First-principles data

Formula & Symmetry & Case & experimental value & Theory & Calculated direct band gap [eV] \\
\hline
MgTe & R-3m & -0.5% biaxial strain in the (0001) plane & unstrained MgTe (F-43m): band gap = 3.6 eV & DD-r2SCANH & 3.685 \\